| formula | symmetry | case | functional | remark | result | lab value |
|---|---|---|---|---|---|---|
| orthorhombic calcium tellurate | #60 | - | r2SCAN+U, scaled to measurement | - | Mn²⁺ emission energy (r2SCAN+U) 2.19 eV | - |
| (C4H4N2)(C2I2) | P-1 | - | r2SCAN+rVV10 | - | net magnetic moment μ 0.00 μB per atom | - |
| trigonal SrCd2Cl6 | #162 | - | an optimally tuned hybrid (PBE-based) | - | tuned short-range Hartree–Fock exchange fraction 45.1 %; quadratic spread of the Wannier function used to tune the functional 1.40 Å² | - |
| cubic Sc3Cu3Sb4 | #220 | - | hybrid DFT (HSE06) | - | calculated direct gap Eg^dir 0.64 eV; calculated Eg^SOC 0.45 eV | - |
| MgTiGa2 | P4/mmm | - | DFT (r2SCAN) | - | bulk elastic modulus 86 GPa | - |
| cubic Sr6BiO8 | #225 | (100) surface | RPBE | - | O adsorption energy (RPBE) 1.84 eV | - |
| HfAl8C7 | R-3m | - | DFT (r2SCAN) | - | net magnetic moment μ 0.00 μB per atom | - |
| orthorhombic Gd2Pt | #62 | (011) surface | DFT (r2SCAN) | - | surface energy 1.09 J/m2 | - |
| monoclinic Ag16Hg7FeSn8Se32 | #8 | - | r2SCAN+rVV10 | - | formation energy from the elements -0.27 eV/atom | - |
| Sc2GeS | I41/amd | - | r2SCAN+rVV10 | - | net magnetic moment μ 0.00 μB per atom | - |
| Ca5MnO6 | C2/m | (131) surface | DFT (r2SCAN) | - | surface energy 0.76 J/m2 | - |
| hexagonal ThPt4Ga6 | #187 | - | DFT (r2SCAN) | - | net magnetic moment μ 0.00 μB per atom | - |
| vacancy-ordered double perovskite K2TiCl6 | Fm-3m | - | r2SCAN+rVV10 | - | bulk elastic modulus 21 GPa | - |
| Ta5Ru6Rh | Immm | dilute Cu solute | DFT (r2SCAN) | - | dilute heat of solution of Cu -0.20 eV; Cu solution enthalpy at saturation -0.14 eV; relaxation volume of the Cu solute -8.1 Å^3; enthalpy of solution at saturation relative to that from the pure element 0.07 eV | - |
| Hf2Mn3Ir | R-3m | (11-20) surface | DFT (r2SCAN) | - | surface energy 2.21 J/m2 | - |
| triclinic Sr16Mn7ZrMo8O48 | #2 | - | r2SCAN+U | - | volume per atom 12.9 A^3/atom | - |
| monoclinic aluminum niobate | #12 | (001) surface | DFT (r2SCAN) | with the H2O split | H2O adsorption energy at a metal or metalloid cation site -1.15 eV; E_ads(H2O) − E_ads(NH3) on a metal or metalloid ion -0.12 eV | - |
| spinel ZnFe2O4 | Fd-3m | - | r2SCAN+U | - | volume per atom 10.8 A^3/atom | volume = 10.74 Å³/atom (diffraction) |
| tetragonal Nb2B | #140 | (100) surface | DFT (r2SCAN) | - | E_vac − EF 4.16 eV | - |
| orthorhombic SrPd2Tl2 | #62 | (302) surface | DFT (r2SCAN) | - | surface energy 0.70 J/m2 | - |
| rhombohedral Cd3Zn12VSe16 | #160 | - | DFT (r2SCAN) | - | volume per atom 24.0 A^3/atom | - |
| orthorhombic dichromium boride | #70 | (013) surface | DFT (r2SCAN) | - | E_vac − EF 4.66 eV | Cr2B (Fddd): work function = 2.46 eV (extrapolated to 0 K from linear high-temperature dependence) |
| MgHg2Te3 | Cc | interstitial Cu | DFT (r2SCAN) | - | binding energy of an extra copper atom to the host lattice -1.45 eV; V(host + one Cu atom) − V(host) 21.1 Å^3; net cell magnetic moment change ΔM for one added Cu atom 0.00 μB | - |
| orthorhombic La3Pd7Ge4 | #71 | - | DFT (r2SCAN) | - | volumetric mass density 8.86 g/cm3; energy relative to competing phases 65 meV/atom; cohesive energy (E_coh) 4.82 eV/atom; density of states at the Fermi level 0.62 per eV per atom | - |